DFT results

[GGA-PBE] TiAlC₂ (space group No. 166), neutral missing Ti atom, 28-atom host supercell: N(E) within ~0.4 eV of E_F = 0.513 states/eV per atom
[GGA-PBEsol] AgCuCd (space group Imma): N(E) within ~0.4 eV of E_F = 0.343 states/eV per atom
[rev-vdW-DF2] MoZrS₄ (space group No. 187), As replacing S (next to 3 Mo), 1-in-16 replacement: N(E) within ~0.4 eV of E_F = 0.293 states/eV per atom
[GGA-PBEsol] In2GaSb3 (space group P3m1), Zn substituting for In (site 1 of 2), 1 in 8: N(E) within ~0.4 eV of E_F = 0.151 states/eV per atom
[GGA-PBEsol] Fe₃Co₂Ni (space group No. 123), neutral missing Ni atom, 24-atom host supercell: N(E) within ~0.4 eV of E_F = 0.873 states/eV per atom, spin polarization P close to the Fermi level = -66.17 %, net spin magnetic moment per cell = 49.31 Bohr magnetons, highest spin magnetic moment among all atomic sites = 2.763 Bohr magnetons
[GGA-PBEsol] BiFeO₃ (space group No. 161) (remark: not the ground state): N(E) within ~0.4 eV of E_F = 0.602 states/eV per atom, spin polarization P close to the Fermi level = -57.78 %, highest spin magnetic moment among all atomic sites = 2.795 Bohr magnetons; vs observed: ordered moment 3.9 μB (for Fe, give or take 0.2, including the spin that spreads onto neighbouring oxygen, at 5 K, by inelastic neutron scattering, on a single crystal)
[vdW-DF-C09] TaWS₂Se₂ (space group No. 187), neutral Li interstitial, 24-atom host supercell: N(E) within ~0.4 eV of E_F = 0.319 states/eV per atom
[r²SCAN] body-centered cubic Li: N(E) within ~0.4 eV of E_F = 0.442 states/eV per atom
[GFN1-xTB (tight binding)] SnSi₃C₂Ge₂ (space group No. 156), neutral missing Ge atom (3-fold site), 32-atom host supercell: N(E) within ~0.4 eV of E_F = 0.189 states/eV per atom
[LAK] Li6CdZn (space group R-3m), Cu substituting for Li (next to 1 Cd, 10 Li and 3 Zn), 1 in 24: N(E) within ~0.4 eV of E_F = 0.372 states/eV per atom
[GGA-PBE] BaHgPb (space group No. 12), Sr replacing Ba, 25% Sr substitution: N(E) within ~0.4 eV of E_F = 0.356 states/eV per atom
[GGA-PBE] Hf₃NbN₄ (space group No. 221), neutral missing N atom (next to 6 Hf), 32-atom host supercell: N(E) within ~0.4 eV of E_F = 0.386 states/eV per atom
[GGA-PBE] beta-Nb₂N: N(E) within ~0.4 eV of E_F = 0.416 states/eV per atom
[GGA-PBE] NbP (space group No. 187), Cr replacing Nb, 5.56% Cr-doped, under +1.5% (0001) epitaxial strain: N(E) within ~0.4 eV of E_F = 0.336 states/eV per atom
[r²SCAN] C15 TiCo2 (space group Fd-3m), neutral Co vacancy, 24-atom cell: N(E) within ~0.4 eV of E_F = 1.111 states/eV per atom, spin polarization P close to the Fermi level = -35.91 %, net spin magnetic moment per cell = 12.86 Bohr magnetons, highest spin magnetic moment among all atomic sites = 1.441 Bohr magnetons
[GGA-PBEsol] fluorite-type CoSi2 (space group Fm-3m), Ru substituting for Co, 1 in 8: N(E) within ~0.4 eV of E_F = 0.382 states/eV per atom
[GGA-PBEsol] Sn₂Si (space group No. 74): N(E) within ~0.4 eV of E_F = 0.133 states/eV per atom
[GGA-PBE] LiFeP (space group No. 129): N(E) within ~0.4 eV of E_F = 0.496 states/eV per atom
[GGA-PBEsol] Zr₃Ta₃Al₂C₄ (space group No. 164), neutral missing Ta atom (6-fold site), 36-atom host supercell: N(E) within ~0.4 eV of E_F = 0.377 states/eV per atom
[LDA (VWN)] RuPt (space group No. 123), Pd replacing Pt, 25% Pd-doped, under -1.6% (001) epitaxial strain: N(E) within ~0.4 eV of E_F = 1.329 states/eV per atom
[LDA] β-Sn (space group I41/amd), Al substituting for Sn, 12.5% Al: N(E) within ~0.4 eV of E_F = 0.454 states/eV per atom
[r²SCAN] ordered Ge₀.₇₅Sn₀.₂₅ (space group No. 115), Al replacing Ge (next to 4 Ge), 16.7% Al substitution: N(E) within ~0.4 eV of E_F = 0.329 states/eV per atom
[RPBE] ZnGeFe₄O₈ (space group No. 216): N(E) within ~0.4 eV of E_F = 0.416 states/eV per atom, spin polarization P close to the Fermi level = -76.72 %, highest spin magnetic moment among all atomic sites = 3.782 Bohr magnetons
[PBE+D3(BJ)] TaWS₄ (space group No. 187), Cl replacing S (next to 3 W), 1-in-16 replacement: N(E) within ~0.4 eV of E_F = 0.378 states/eV per atom